First-principles data

DFT (PBE) gives La2MoN2O2 (P-6m2) (at 5 GPa) a magnetic moment of 0.15 μB per atom. HSE03 predicts that a two-dimensional crystal of VSSe has a magnetic moment of 0.33 μB per atom. r2SCAN meta-GGA predicts that Fe9Co3O16 (P-4m2) has a magnetic moment of 0.89 μB per atom. DFT (PBE) predicts that V₂O₃ (Pnma) has a magnetic moment of 0.64 μB per atom. rSCAN gives NiReAs (F4̄3m) (at the lattice parameters of ReNiSb) a magnetic moment of 1.17 μB per atom. PBE+U gives Nb₂CrCsO₇ (Pmc2₁) a magnetic moment of 0.27 μB per atom. In experiments on unstrained Fe0.75Pt0.25 (Pm-3m), the saturation moment per atom is 2.15 μB. DFT (PBE) predicts that L12 Fe3Pt (Pm-3m) (-2.4% biaxial strain in the (001) plane) has a magnetic moment of 2.05 μB per atom. DFT (PBE) predicts that Sr2CoIn3 (P63/mmc) has a magnetic moment of 0.14 μB per atom. LDA+U predicts that calcite-type NiCO₃ (under uniaxial strain of +1% in the [112̄0] direction) has a magnetic moment of 0.00 μB per atom. r2SCAN meta-GGA gives V₂CoP₄O₁₄ (P1̄) a magnetic moment of 0.05 μB per atom. PBE+U gives TaCoPbO₅ (C2/c) a magnetic moment of 0.00 μB per atom. DFT (PBEsol) gives V₂CuS₄ (Fd3̄m) a magnetic moment of 0.39 μB per atom. PBE+U gives Ni₄EuSi₂ (Pnma) a magnetic moment of 1.00 μB per atom. DFT (PBEsol) gives Co₃Ru₂Mo (P3m1) a magnetic moment of 0.51 μB per atom. DFT (PBE) gives RuTiSrBaO₆ (P4mm) (-2.25% biaxial (110) strain at constant perpendicular cell length) (remark: doubtful) a magnetic moment of 0.03 μB per atom. SCAN predicts that SnFeMo (P6₃/mmc) (-3% biaxial (0001) strain at constant perpendicular cell length) has a magnetic moment of 0.00 μB per atom.